DFT results

compound & space group & system & measured & theory & result \\
\hline
Ca$_{3}$MgPAsI$_{2}$ & Pm & - & - & r2SCAN & computed smallest direct gap 1.858 eV \\
beryllia & P4$_{2}$/mnm & biaxially strained by -2% in the (110) plane & unstrained BeO (P63mc): band gap = 10.59 eV (ground-state structure, not zinc-blende; at Γ) & evGW@r²SCAN & computed smallest direct gap 11.30 eV \\
carbon dioxide & C2 & - & - & HSE06 & computed smallest direct gap 9.988 eV \\
KGeO$_{2}$H & Cmcm & - & - & GW (G₀W₀@r²SCAN) & computed smallest direct gap 6.573 eV \\
NaCaSb & F$\bar{4}$3m & - & - & mBEEF & computed smallest direct gap 2.482 eV \\
Ge$_{4}$F$_{4}$I$_{3}$Br & Cm & - & - & DD-r²SCANH & computed smallest direct gap 4.094 eV \\
MgLu2GeO6 & R3 & - & - & B3PW91 & computed smallest direct gap 6.364 eV \\
SrTiN$_{2}$ & P4/nmm & - & band gap = 1.63 eV (polycrystal, optical absorption edge) & HSE06 & computed smallest direct gap 1.901 eV \\
trigonal InGaAl4P6 (indium gallium aluminum phosphide) & #156 & - & - & r²SCAN0 & computed smallest direct gap 3.056 eV \\
Sc$_{2}$InGaN$_{4}$ & R3m & - & - & HSE06 & computed smallest direct gap 2.604 eV \\
Ba2GaVO6 & Fm-3m & - & - & GW (G₀W₀@HSE06) & computed smallest direct gap 3.016 eV \\
NaCl-type cadmium(II) sulfide & - & uniaxially strained by +4.5% along [001] & unstrained CdS (P63mc): band gap = 2.42 eV & HSE06 & computed smallest direct gap 2.471 eV; energy relative to the unstrained structure 10.68 meV atom⁻¹; uniaxial stress σ (positive in tension) 3.490 GPa \\
In$_{3}$Al$_{2}$P$_{2}$Sb$_{3}$ & R3m & - & - & HISS & computed smallest direct gap 0.646 eV \\
CaCdSi$_{2}$N$_{4}$ & I$\bar{4}$ & - & - & r²SCAN+D4 & computed smallest direct gap 3.200 eV \\
InGa$_{2}$B$_{2}$P$_{5}$ & R3m & - & - & BEEF-vdW & computed smallest direct gap 0.162 eV \\
Y2SiMoO8 & I-4 & on the lattice of Y2GeMoO8 & - & DD-RSH-CAM & computed smallest direct gap 5.193 eV \\